HSE06 run on ordered GaAs0.4Sb0.6 [I-4m2], (100) face, thickness t = 6.3 Å finished: computed smallest direct gap = 0.773 eV
HSE06@PBE run on Mg2SSe [Pmmn], (100) surface, 9.4 Å film finished: computed smallest direct gap = 2.078 eV
LDA run on Ge2PtSe2Te2 [C2/m], atomically thin sheet, 2 layers thick finished: computed smallest direct gap = 0.427 eV
r²SCAN run on Ruddlesden-Popper Ba2O4Sn [I4/mmm], (100) face, thickness t = 10.4 Å finished: computed smallest direct gap = 2.676 eV
HISS+SOC run on Cl2HTl [P21/m], atomically thin sheet, 2 layers thick finished: computed smallest direct gap = 4.306 eV
PBEsol+D3(BJ) run on α-cristobalite O2Si [P41212] finished: computed smallest direct gap = 5.686 eV; vs lab value: O2Si (P42/mnm): optical gap = 8.75 eV (single crystal, 290 K, optical absorption threshold)
HISS run on Ag2CaF8Ge [Cmmm], (010) face, thickness t = 3.8 Å finished: computed smallest direct gap = 5.274 eV
HISS run on HgInPSe [R3m], (11-20) surface, 6.3 Å film finished: computed smallest direct gap = 2.010 eV